First-principles data

Task: estimate the vdW-DF3-opt2 result for α-thorium dicarbide.
Answer: lattice parameter a 6.702 Å, length of lattice vector b 4.239 Å, length of lattice vector c 6.684 Å and β angle 103.89 °
When it is measured, a = 6.691, b = 4.231, c = 6.744 Å (monoclinic C2/c, powder, on the paper's own axes).

Q: What does r2SCAN give for K3CdB5O10 [P21/c]?
A: The mean atomic volume is 13.5 Å³/atom.
In experiments on it, the volume is 13.75 Å³/atom (296 K, diffraction).

Q: What does AM05 give for B2 TiFe?
A: The longitudinal acoustic velocity (v_L) is 7.07 km/s, the shear wave velocity is 3.86 km/s and the θ_Debye is 548 K.
Experimentally, it has a Debye temperature of 529 K (CsCl type, Mossbauer lattice temperature from 78-295 K slope, bare Fe atom mass assumed, 57Fe Mossbauer recoil-free fraction).

Task: estimate the evGW0 result for trigonal cesium antimony iodide (Cs3Sb2I9) [P-3m1] (using the r2SCAN-rVV10 relaxed structure).
Answer: computed minimum direct band gap 2.53 eV

Q: What does HSE06 give for orthorhombic Pb4V2O4(Se2O5)(SeO3)4 [Fdd2]?
A: The formation energy per atom is -1.24 eV atom⁻¹.

Q: What does r2SCAN0 give for CsCl-type TmCd?
A: The lattice parameter a is 3.668 Å.
Experimentally, it has a = 3.645 Å (diffraction).

Task: estimate the LDA result for monoclinic LuCd4O(BO3)3 [Cm].
Answer: formation energy per atom -2.27 eV atom⁻¹

Task: estimate the PBE+U result for cubic Mn3Al2Si3O12 [Ia-3d].
Answer: mean atomic volume 10.2 Å³/atom
In the lab, Mn3Al2Si3O12 (Ia-3d) shows a volume of 9.77 Å³/atom (103 K, diffraction).

Task: estimate the PBE0 result for rocksalt silver chloride.
Answer: elastic stiffness constant C33 55.9 GPa, elastic stiffness constant C44 7.5 GPa and elastic stiffness constant C66 7.5 GPa
In experiments on it, the C44 is 6.2 GPa (295 K).

Task: estimate the G0W0@r2SCAN, plus r2SCAN's shift by spin-orbit coupling result for chalcopyrite cadmium germanium phosphide [I-42d] (r2SCAN-optimized structure).
Answer: computed minimum direct band gap 1.64 eV
Experimentally, it has a band gap of 1.8 eV (0 K).

Q: What does HSEsol give for NaB3O5 [P21/c]?
A: The computed VBM–CBM gap is 7.07 eV.

Task: estimate the HSE06, corrected for spin-orbit coupling result for CsSnI3 [Pnma] (remark: it relaxed far from the starting structure).
Answer: formation energy per atom -1.01 eV atom⁻¹

Task: estimate the r2SCAN0 result for trigonal Sr5Nb4O15 [P-3c1].
Answer: mean atomic volume 13.1 Å³/atom
In the lab, it shows a volume of 13.30 Å³/atom (293 K, diffraction).

Task: estimate the evGW0 result for monoclinic hexaindium heptasulfide (In6S7) [P21/m] (r2SCAN-optimized structure).
Answer: computed minimum direct band gap 1.14 eV
In the lab, it shows a band gap of 0.93 eV (optical band-edge spectroscopy).

Q: What does r2SCAN+D4 give for B2 YAu [Pm-3m]?
A: The lattice parameter a is 3.574 Å.
Experiment gives it a = 3.559 Å (CsCl type, 298 K).

Q: What does revPBE+D3 give for monoclinic tantalum trichloride (TaCl3) [C2/m]?
A: The mean atomic volume is 22.4 Å³/atom.
Measurements on TaCl3 (Fd-3m) find a volume of 41.17 Å³/atom (diffraction).